{"compound": "Mg₃Hg₃Se₄Te₂", "space_group": "P3m1", "system": "under 1 GPa", "method": "r2SCAN0", "calculated minimum direct energy gap [eV]": 1.242}
{"compound": "InCrO₂", "space_group": "C2/m", "system": "+0.75% equibiaxial strain in (010)", "method": "PBEsol", "net magnetization [Bohr magnetons per atom]": 0.00}
{"compound": "NaCrTe₂", "space_group": "R-3m", "method": "PET-OMat-S (machine-learned potential)", "atomic volume [Å³ per atom]": 31.5}
{"compound": "wolframite-type GaTaO4", "space_group": "P2/c", "system": "+2% biaxial strain in the (001) plane", "method": "SG4", "average electron effective mass [m0]": 0.90}
{"compound": "MgTiN2", "space_group": "I41/amd", "method": "LDA", "atomic volume [Å³ per atom]": 9.3}
{"compound": "IrS₂", "space_group": "P4₂/mnm", "method": "SCAN", "formation energy [eV atom⁻¹]": -0.27, "expt.": "IrS2 (Pnma): formation enthalpy -138 kJ/mol"}
{"compound": "ordered In₀.₅Al₀.₅O", "space_group": "Cm", "method": "HSE06", "calculated E_g [eV]": 1.55}
{"compound": "α-CF4", "space_group": "C2/c", "system": "at 1 GPa", "method": "r2SCAN+D3(BJ)", "remark": "doubtful", "hole conductivity effective mass (directional harmonic mean) [m0]": 6.712}
{"compound": "BiPOS₂", "space_group": "P4/nmm", "system": "under 1 GPa", "method": "rev-vdW-DF2", "atomic volume [Å³ per atom]": 18.0}
{"compound": "Mn2AlB2 MAB phase", "space_group": "Cmmm", "method": "r2SCAN", "D(E) averaged from about 0.2 eV below to about 0.2 eV above E_F [states/eV per atom]": 0.319, "electron spin polarization in an energy window around E_F [%]": 65.27, "maximum atom-resolved spin moment [μB]": 0.533, "expt.": "ordered moment 0.71 μB (for Mn, 1.6 K, neutron powder diffraction)"}
{"compound": "ScCuOS", "space_group": "R-3m", "method": "HSE06", "calculated minimum direct energy gap [eV]": 2.692}
{"compound": "HfNb₂Si₂C₅", "space_group": "R3m", "system": "-4.5% equibiaxial strain in (0001)", "method": "HSE06", "D(E) averaged from about 0.2 eV below to about 0.2 eV above E_F [states/eV per atom]": 0.277}
{"compound": "CsNa2AsSe4", "space_group": "I-42m", "method": "r2SCAN", "lowest zone-center optical phonon frequency (negative if imaginary) [1/cm]": 32.02}
{"compound": "Zn₃S₂Te", "space_group": "P6₃mc", "method": "PBEsol", "formation energy [eV atom⁻¹]": -0.61}
{"compound": "SnSeTe", "system": "sheet", "method": "LDA", "formation energy [eV atom⁻¹]": -0.16}
{"compound": "Cs₃Au₂Cl₃IBr", "space_group": "I-4m2", "method": "PET-MAD-S 1.6 (machine-learned potential)", "remark": "without LO-TO splitting", "top zone-centre optical mode [1/cm]": 212}